| Compound | Symmetry | measured | Functional | Result |
|---|---|---|---|---|
| beta-Pb3(PO4)2 | R-3m | Pb3(PO4)2 (C2/c): volume = 13.72 Å³/atom (diffraction) | r²SCAN+rVV10 | atomic volume 13.3 A^3/atom |
| ordered Mg$_{0.5}$Zn$_{0.5}$S | Pmc2$_1$ | - | G0W0 with the Wannier-Mott model (from r²SCAN) | G0W0-BSE energy of the first direct exciton 4.36 eV |
| CsNiO$_2$ | Cmcm | - | r²SCAN | atomic volume 21.1 A^3/atom |
| NaLaO2 | I41/amd | - | G₀W₀@r²SCAN, before the exciton | theoretical E$_g$ (G0W0, no excitonic correction) 5.19 eV |
| marcasite-type MnSb2 | Pnnm | ordered moment = 2.7 μB (for Mn, 4 K, powder neutron diffraction) | r²SCAN+rVV10 | maximum local moment m$_{max}$ 3.75 μ_B; magnetization 0.00 T; absolute value of the spin polarization at E$_F$ 0.0 %; ferromagnetic stabilization energy relative to the lowest competing magnetic order -61 meV per magnetic atom |
| NaCo3CrS5 | R3m | - | r²SCAN | magnetic moment per atom 0.00 μB/atom |
| Ca$_2$Pd$_3$Be | R$\bar{3}$m | - | r²SCAN | magnetic moment per atom 0.00 μB/atom |
| potassium phosphide | P6$_3$/mmc | - | evGW0 | theoretical bandgap 1.25 eV |
| Sr$_2$BC$_2$N$_2$(CN) | P1 | - | DD-r²SCANH with spin-orbit coupling | offset of the lowest direct gap above the band gap computed with DD-r²SCANH 0.24 eV |
| BiTeF | P3m1 | - | HSE06 | theoretical bandgap 1.57 eV |
| BaSn$_2$Cl$_6$ | C2/m | - | optB86b-vdW | formation energy -1.70 eV atom⁻¹ |
| Ce$_2$Yb$_7$O$_{10}$ | P2/m | - | r²SCAN+U | atomic volume 14.8 A^3/atom |